With GW (G0W0 from r²SCAN), we obtain for SrNb2O4 (Pmmn) (start: r²SCAN) a calculated energy gap of 1.85 eV.
Calculations on Mg4Rh4Pt3Ge6 (Pm-3n) with DFT (r2SCAN) yield a shear elastic modulus of 77 GPa and an elastic modulus (E) of 196 GPa.
With DFT (r2SCAN), we obtain for the (102) facet of tetragonal CuLiP2N4 (I-4) (remark: may be polar) a γ_surf of 2.13 J/m2.
Calculations on orthorhombic PtLi (Cmcm) with DFT (r2SCAN) yield a mean atomic volume of 15.0 Å³ per atom. In the lab, PtLi (P-6m2) shows a volume of 13.62 Å³/atom (diffraction).
Calculations on tetragonal AlGa3In8As12 (I-4) with the study of doping limits (r²SCAN, against HSE06's band edges) yield a p-type doping limit relative to the valence band maximum of -0.43 eV.
Calculations on orthorhombic Co2MgTh (Pmma) with DFT (r2SCAN) yield a mean atomic volume of 19.1 Å³ per atom.
Calculations on orthorhombic Be2AsN3 (Cmc21) with a fit to the RPA's screening (on r²SCAN's bands) yield a screening wave vector of 1.48 Å⁻¹.
With DFT (r2SCAN), we obtain for tetragonal V3Ti2Sr2Ba4O16 (I4/mmm) (remark: the magnetic order is undecided) a largest local moment of 0.94 Bohr magnetons, a net magnetization of 0.10 T, an unsigned degree of spin polarisation at E_F of 100 % and an energy change from FM to the most stable non-FM ordering of -1 meV per magnetic atom.
With r²SCANh, we obtain for triclinic RuSb32O47 (P1) a mean atomic volume of 17.2 Å³ per atom.
Calculations on Ta2Hg2O7 pyrochlore (gap: HSE06, wavelength: 589, thickness: 500) with r²SCAN with independent particles and HSE06's gap yield a variation of the optical absorption onset with polarisation of 0.00 eV, a linear absorption coefficient at a wavelength of 589 nm of 0.00 per μm, a photovoltaic efficiency limit for an absorber thickness of 500 nm of 6.2 % and an independent-particle electronic dielectric constant of 5.39.
With DFT (r2SCAN), we obtain for the (321) facet of cubic Sn4In3Pt3 (Im-3m) a γ_surf of 0.58 J/m2.
With DFT (r2SCAN), we obtain for BaTa4O11 (P6322) a ΔH_f of -3.19 eV/atom.
With hybrid DFT (HSE06), we obtain for tetragonal ScSbO4 (P-421m) a calculated E_g^dir of 3.93 eV and a calculated E_gap with SO coupling of 3.93 eV.
Calculations on the neutral O vacancy (Vac_O) in tetragonal VPdCuO6 (P42nm) with DFT (r2SCAN) yield a vacancy-induced change in total magnetic moment of 0.00 Bohr magnetons.
With r²SCAN+rVV10, we obtain for orthorhombic PrC12Br2 (Fmmm) a mean atomic volume of 14.2 Å³ per atom.
With r²SCAN (on a learned potential's structures, which DFT didn't relax again where its forces were small, with any size correction from that potential's own relaxations), we obtain for hexagonal TiBaO3 (remark: here with no correction for the supercell's size) a migration energy E_m of Cu_i along the easiest route of 1.72 eV.
Calculations on cubic Al2Ir2Sc3Ho5 (F-43m) with DFT (r2SCAN) (remark: 4f moments left out) yield a net magnetic moment μ of 0.00 Bohr magnetons per atom.
With DFT (r2SCAN), we obtain for monoclinic IrCo3 (P2/c) a mean atomic volume of 11.8 Å³ per atom.
Calculations on tetragonal Gd5Sr2Sb3Te4 (I4/mmm) with DFT (r2SCAN) yield a mean atomic volume of 32.3 Å³ per atom.
With DFT (r2SCAN), we obtain for triclinic Al13ZnNaTe20 (P1) a calculated energy gap of 1.94 eV.
With DFT (r2SCAN), we obtain for Ni5ZnTe2 (I4/mmm) a mean atomic volume of 16.9 Å³ per atom.
Calculations on monoclinic HfGa2NaSiN5 (Pm) with DFT (r2SCAN) yield a calculated density of 6.28 g/cm^3, an E_compound − E_competing phases of 120 meV atom⁻¹ and an atomisation energy per atom of 5.18 eV/atom.
Calculations on hexagonal Ru2SrBa3O9 (P63/mmc) with DFT (r2SCAN) yield a net magnetic moment μ of 0.00 Bohr magnetons per atom.
With r²SCAN+rVV10, we obtain for monoclinic AsO2 (P21) a mean atomic volume of 15.3 Å³ per atom. Measurements on AsO2 (Pnma) find a volume of 13.63 Å³/atom (diffraction).